Simulation summary

At the DFT-PBE level, Al1 As1 Ga1 Sb1 (space group R3m) shows a volume per atom of 27.2 Å³ per atom.
According to DFT (LDA), Co1 Ni4 Si10 (space group R-3m) has a density of electronic states g(E) within roughly 0.4 eV on either side of the Fermi level of 0.221 states/eV per atom.
According to DFT-PBE, Cd1 Pb1 S1 Se1 (space group P3m1) has a cell parameter a of 4.398 Å, a lattice parameter c of 23.46 Å, a density of 5.458 g cm⁻³ and an avg. NN distance rNN of 2.703 Å.
According to rev-vdW-DF2, C5 Nb2 Ta3 (space group C2/m) has a density of electronic states g(E) within roughly 0.2 eV on either side of the Fermi level of 0.350 states/eV per atom.
At the DFT-PBEsol level, Ag1 In1 (space group P4/mmm) shows a volume per atom of 19.8 Å³ per atom.
At the DFT-PBE level, InGaAs2 (space group R3m) (-4.5% biaxial strain in the (0001) plane) shows a perpendicular strain ε⊥ along the (0001) normal of 2.426 %.
Experiment gives GaP0.5As0.5 (alloy, F-43m) a smallest direct gap of 2.04 eV (polycrystal, 1e+17 carriers per cm³, 300 K, electroreflectance). At the GW (G0W0 from PBE) level, Ga2PAs (space group P3m1) (on the lattice of Al2PAs) shows a theoretical smallest direct gap of 1.488 eV.
According to PET-MAD-S 1.6 (machine-learned potential), Al6 N5 P1 (space group P3m1) (+2% (0001) biaxial strain, out-of-plane dimension fixed) has a strain energy Es of 10.67 meV/atom and a mean in-plane stress σ∥ (positive = tensile) of 7.069 GPa.
Experiment gives GeTe (amorphous) an optical gap of 0.7 eV (amorphous). At the DFT-r2SCAN level, cubic GeTe shows a theoretical electronic band gap of 0.18 eV.
According to DFT-PBEsol, Au1 Cu1 Te1 (space group Cmcm) has a volume per atom of 21.7 Å³ per atom.
According to DFT-r2SCAN, NbMoGe2Si2 (space group F222) has a density of electronic states g(E) within roughly 0.2 eV on either side of the Fermi level of 0.423 states/eV per atom.
At the PET-OMAD-S (machine-learned potential) level, t-ZrO2 (+2% (110) biaxial strain, out-of-plane dimension fixed) shows a strain energy Es of 11.37 meV/atom and a mean in-plane stress σ∥ (positive = tensile) of 7.702 GPa.
According to PBE+D3(BJ), Al1 In1 N2 (space group P3m1) (+1.5% axial strain in the [0001] direction) has a directional harmonic mean hole mass ⟨1/mh*⟩⁻¹ of 0.364 m₀, a strain energy Es of 2.218 meV/atom and a uniaxial tensile stress (negative in compression) of 3.943 GPa.
According to LDA (VWN), CoMnO3 (space group R-3) (remark: not the ground state) has a density of electronic states g(E) within roughly 0.2 eV on either side of the Fermi level of 1.119 states/eV per atom, a spin polarisation near the Fermi level of -34.00 % and a largest atomic spin magnetic moment of 2.429 μB.
According to HSEsol, B1 Cl1 N2 Sn1 (space group I-4m2) has a theoretical smallest direct gap of 2.536 eV.
At the DFT-r2SCAN level, In1 N5 Sc4 (space group R-3m) shows a volume per atom of 11.6 Å³ per atom.
At the DFT-r2SCAN level, Ca1 Mn1 O4 Si1 (space group Pnma) shows a largest atomic spin magnetic moment of 4.550 μB.
Experimentally, Si3N4 (P63/m) has a formation enthalpy of -828 kJ/mol (powder, 298.15 K, fluorine combustion calorimetry). At the PET-OMat-S (machine-learned potential) level, β-Si3N4 (initial space group P63/m) shows a formation energy from the elements of -1.16 eV atom⁻¹.
According to PET-OMat-S (machine-learned potential), Hf3 N4 Zr1 (space group Cmmm) has a GH of 134.6 GPa, a modulus of elasticity (Hill average) of 342.4 GPa, a Poisson's ratio (Voigt–Reuss–Hill average) of 0.272, a vL (polycrystal) of 5.973 km s⁻¹, an isotropic aggregate VS of 3.344 km s⁻¹ and a Debye characteristic temperature from elastic data of 487.1 K.
At the EAM (force field) level, Fe3 Ni5 Pt2 (space group C2/m) (+1.5% (001) biaxial strain) shows a strain energy Es of 2.211 meV/atom and a mean in-plane stress σ∥ (positive = tensile) of 1.909 GPa.
At the rev-vdW-DF2 level, Ge3 S4 Sn1 (space group Pm) (remark: doubtful) shows an average electron effective mass of 0.25 m₀.
In the lab, SrTiO3 (Pm-3m) shows a density of 5.13 g/cm³ (isometric, single crystal) and a = 3.905 Å (cubic perovskite, bulk). According to DFT-PBE, cubic perovskite SrTiO3 has a density of 4.989 g cm⁻³, an avg. NN distance rNN of 2.132 Å, a cell parameter a of 3.938 Å and a mean bond length between the Ti site and its 6 nearest neighbours of 1.969 Å.
According to DFT (LDA), Ge1 Se1 Sn2 Te2 (space group P-3m1) (-0.5% (10-10) biaxial strain) has a volume per atom of 27.4 Å³ per atom.
At the PET-MAD-S 1.6 (machine-learned potential) level, Hf2 O9 Sr3 Zr1 (space group P4/mmm) (+3% (001) biaxial strain) shows a strain energy Es of 28.18 meV/atom and a mean in-plane stress σ∥ (positive = tensile) of 10.12 GPa.
At the PBE+U level, Fe2 O5 Si1 (space group Cmc2_1) shows a magnetic moment per atom of 0.00 μB/atom.
As measured, unstrained BN (P-6m2) has an optical gap of 6.04 eV (deep-UV cryogenic micro-photoluminescence of the exciton). At the GLLB-SC level, BN (space group P-6m2) (+0.75% shear strain between [1-100] and [0001]) shows a theoretical electronic band gap of 7.23 eV.
According to PBEsol+D3(BJ), Ge1 O6 Si2 (space group C222) (-1.6% (010) biaxial strain) has an average electron effective mass of 0.59 m₀.
According to DFT-PBE, As1 Nb3 P2 (space group Cm) has a density of electronic states g(E) within roughly 0.4 eV on either side of the Fermi level of 0.289 states/eV per atom.
At the PET-MAD-S 1.6 (machine-learned potential) level, Ge1 P4 Si2 (space group P2_1/m) shows a formation energy from the elements of 0.12 eV atom⁻¹.
At the DFT-PBE level, wurtzite MgTe (space group P63mc) (started as wurtzite) shows a lowest q = 0 optical phonon frequency ν_opt (minus sign if imaginary) of 39.29 cm^-1 and an orientationally averaged electronic relative permittivity εr,∞ of 5.481.
According to MEAM (force field), B2 AlPd (uniaxial ε_[110] = +1.6%, ε⊥ = 0) (remark: without LO-TO splitting) has a highest-frequency Γ mode without LO–TO splitting of 259 cm^-1.
Measurements on Cd0.6Zn0.4Se (alloy, hexagonal wurtzite, P63mc) find a band gap of 2.2 eV (film, 300 K, optical transmission). According to TPSS, Cd3 Se5 Zn2 (space group R3m) has a theoretical electronic band gap of 0.82 eV.